First-principles data

Compound  Symmetry  Case  experiment  Theory  Remark  Result
ordered Sn0.5Ge0.5O  I4mm, no. 107  -  -  rev-vdW-DF2  -  E_form -1.33 eV per atom
ZnSe  P4/nmm, no. 129  -  ZnSe (F-43m): band gap = 2.69 eV (direct)  PBEsol+D3(BJ)  -  computed band gap 1.48 eV
Cu2HN  R3m, no. 160  -  -  PBE+D3(BJ)  -  computed band gap 0.00 eV
orthorhombic PbCl2  -  +1.5% isotropic strain within the (010) plane  unstrained PbCl2 (orthorhombic, Pnma): band gap = 4.88 eV (298 K)  PBE0@PBE  -  computed smallest direct gap 5.730 eV
ordered In0.5Sc0.5N  R3m, no. 160  -  -  PET-MAD-S 1.6+D3(BJ) (machine-learned potential)  -  second-order elastic constant C44 38.11 GPa; isotropic Poisson ratio (VRH) 0.345; polycrystalline longitudinal elastic wave velocity vl 6.222 km/s; transverse wave speed cT in a polycrystalline solid 3.027 km/s; Debye temperature from elastic constants 411.2 K
GaAlNP  P3m1, no. 156  -  -  DFT-PBEsol  -  min. optical phonon freq. at Γ (imag. as negative) 114.7 cm-1
KInP2S7  C2, no. 5  +1.5% isotropic strain within the (010) plane  KInP2S7 (C2): a = 8.751, b = 9.969, c = 6.315 Å (X-ray diffraction on a twinned crystal, on the paper's own axes); unstrained KInP2S7 (phase not stated): density = 2.686 g/cm³ (single crystal, calculated from X-ray cell)  DFT-r2SCAN  -  lattice constant a 8.924 Å; lattice constant b 10.00 Å; c lattice constant 6.526 Å; volumetric mass density 2.541 g cm⁻³; mean nearest-neighbour distance 2.209 Å; shortest center-to-vertex distance in the P coordination polyhedron 2.009 Å
TiO2  P42/nmc, no. 137  -  TiO2 (anatase, I41/amd): hole mass = 0.8 m_e (298 K)  DFT-PBE  doubtful  hole effective mass (harmonic mean over directions) 1.167 m₀
Ga2SeTe2  -  2D sheet, using the Sb2SeTe2 cell parameters  -  MS2  doubtful  near-Fermi-level density of states (DOS, window half-width ≈ 0.2 eV) 0.595 states/eV per atom
ScFeAl2O6  P-3m1  -  -  rSCAN  not the ground state; doubtful  hole effective mass (harmonic mean over directions) 2.612 m₀
LaAlRu  Imma, no. 74  -  -  WC  -  near-Fermi-level density of states (DOS, window half-width ≈ 0.2 eV) 0.668 states/eV per atom
ordered In0.5Al0.5Bi  R3m, no. 160  using the InAlSb2 cell parameters  -  PET-MAD-S 1.6 (machine-learned potential)  -  G_Hill 19.89 GPa; E_VRH 53.67 GPa; second-order elastic constant C11 89.70 GPa; second-order elastic constant C12 46.03 GPa; second-order elastic constant C13 40.84 GPa; second-order elastic constant C33 98.35 GPa
ordered Si0.5Ge0.125Sn0.375  P2, no. 3  -3% isotropic strain within the (001) plane  -  GFN1-xTB (tight binding)  -  elastic strain energy 11.60 meV atom⁻¹; mean in-plane normal stress in the tension-positive convention -2.447 GPa
C14 Laves phase TiFe2  P63/mmc  -  volume = 12.89 Å³/atom (diffraction)  DFT-r2SCAN  doubtful  average volume per atom 13.3 Å³/atom
cubic BaZrO3  Pm-3m, no. 221  ε_[001] = +0.75%, uniaxial  -  PET-OMat-S (machine-learned potential)  -  elastic strain energy 0.642 meV atom⁻¹; uniaxial stress σ (positive in tension) 1.794 GPa
AuAsP2O7  C2, no. 5  -  -  DFT-PBEsol  -  average volume per atom 12.7 Å³/atom
ZnSiN2  P3m1, no. 156  ε_[0001] = -0.5%, uniaxial  -  PET-OMAD-S (machine-learned potential)  without LO-TO splitting  highest optical phonon frequency at Γ 1018 cm-1
ordered AlSe0.5S0.5  R3m, no. 160  -  -  r2SCAN+D3(BJ)  doubtful  c lattice constant 24.18 Å
ordered HgS0.6Se0.4  R3m, no. 160  -  -  Stillinger-Weber (force field)  -  average volume per atom 26.3 Å³/atom
B2NP  P-6m2, no. 187  -  -  r2SCAN+D3(BJ)  -  average electron effective mass 0.12 m₀
ordered InP0.5As0.5  I-42d, no. 122  -  -  DFT-PBE  -  average volume per atom 27.9 Å³/atom
NaZnAs  P4/nmm  on the lattice of NaZnSb  -  PET-OMAD-S (machine-learned potential)  -  min. optical phonon freq. at Γ (imag. as negative) 63.01 cm-1
GeBi2S2Te2  -  sheet, +3.2% uniaxial strain in its plane, at right angles to a shortest lattice vector, other dimensions held  -  PET-OMat-S (machine-learned potential)  -  elastic strain energy 3.423 meV atom⁻¹; σ2D (uniaxial, tensile positive) 1.547 N/m
ordered Sn0.4Ge0.6Se  C2/m, no. 12  +1% isotropic strain within the (001) plane  -  DFT-PBEsol  -  lattice constant a 13.59 Å; lattice constant b 4.074 Å; c lattice constant 9.805 Å; volumetric mass density 5.970 g cm⁻³; mean nearest-neighbour distance 2.793 Å; shortest center-to-vertex distance in the Sn coordination polyhedron 2.859 Å